## delafossite CuGaO2 [R-3m], Rh substituting for Cu, 25% Rh
LDA+SOC results
theoretical width of the largest electronic gap close to E<sub>F</sub>: 0.732 eV
theoretical energy of the lowest unoccupied state relative to the highest occupied state: 0.000 eV
measured: undoped CuGaO2 (R-3m): band gap 2.55 eV (powder, optical absorption)

## Pt<sub>4</sub>CuSn(100) [C2/m, monoclinic], film 4.4 angstroms in thickness
BEEF-vdW results
workfunction: 5.2 eV

## CoO<sub>8</sub>Cl<sub>2</sub> [R-3, rhombohedral], atomically thin sheet, layer number N = 1
r2SCAN meta-GGA results
CBM depth below vacuum: 5.9 eV

## zinc metatitanate (ZnTiO<sub>3</sub>) [Cmc2<sub>1</sub>, orthorhombic], (010)-oriented surface, film 13.7 angstroms in thickness
HISS results
CBM depth below vacuum: 3.0 eV

## Y4SiSe3 [I4/mmm], (100) surface, 11.4 Å film
SG4 results
remark: doubtful: it includes the strain energy of another functional's geometry
surface energy σ: 0.7 J m-2

## hexagonal perovskite Ba<sub>3</sub>CaRu<sub>2</sub>O<sub>9</sub>, neutral Ca<sub>i</sub> center, supercell of 30 atoms
r2SCAN meta-GGA results
remark: not the ground state; doubtful: a missing or small moment may come from starting with too little spin, or none
net spin magnetic moment per cell: 6 Bohr magnetons
maximum spin magnetic moment on a single atom: 1.226 Bohr magnetons

## CaMgSc<sub>4</sub>O<sub>8</sub> [R3m, rhombohedral], Ba<sub>Ca</sub> center, 1 out of 4
HSE06+SOC results
theoretical width of the largest electronic gap close to E<sub>F</sub>: 5.181 eV
theoretical energy of the lowest unoccupied state relative to the highest occupied state: 5.181 eV

## Cr2B [Fddd]
r2SCAN meta-GGA results
volume per atom: 9 Å^3/atom
measured: Cr2B (I4/mcm): volume 9.67 Å³/atom (diffraction)

## Ca2Mg3Y [P4/mmm], (110) surface, 5.4 Å film
r2SCAN+D3(BJ) results
surface energy σ: 0.8 J m-2

## Ga<sub>6</sub>P<sub>5</sub>Sb [Cm, monoclinic], neutral Ga<sub>P</sub> center (site 3 of 3), 36-site supercell, all Δμ = 0 relative to the elemental phases
r2SCAN+SOC results
remark: doubtful: it includes the strain energy of another functional's geometry
energy of formation: 1.7 eV

## Zr<sub>4</sub>Pd<sub>4</sub>SnGeSi<sub>2</sub> [Pm, monoclinic]
r2SCAN meta-GGA results
volume per atom: 20 Å^3/atom

## Hf<sub>4</sub>CoBi<sub>2</sub> [C2/c, monoclinic], Ir<sub>Co</sub> center, 1 out of 4
HSE06 hybrid DFT results
ΔE<sub>sub</sub>: -2.1 eV